Simulation summary

Na2TaNbO6 [R-3] was studied in WC, where its atomic volume equals 12 Å³ per atom.
Within r²SCAN+D3(BJ), Sc6Se2Te7 [C2/m] is found to have an atomic volume of 29 Å³ per atom.
high quartz (silica) (biaxial ε_∥ = +1.6%, (10-10) plane) was studied in PBE, where its atomic volume equals 14 Å³ per atom. Experimentally, unstrained SiO2 (P6222) has a volume of 13.23 Å³/atom (diffraction).
Sn4Si4C5Ge3 [Pm] (biaxial ε_∥ = -2.25%, (100) plane) was studied in r²SCAN, where its atomic volume equals 16 Å³ per atom.
SrBeTiPb2 [P4/nmm] was studied in PET-OMat-S (machine-learned potential), where its atomic volume equals 25 Å³ per atom.
Within LDA, Cd4S2SeTe [Pmmm] is found to have an atomic volume of 22 Å³ per atom.
Within LDA, MgSnZn2O4 [Cm] (+3% uniaxial strain along [001]) is found to have an atomic volume of 12 Å³ per atom.
LiAg2O6 [P321] was studied in SevenNet-0 (machine-learned potential) (remark: doubtful: it relaxed to a cell whose proportions differ from the given one's by over 8%), where its atomic volume equals 11 Å³ per atom.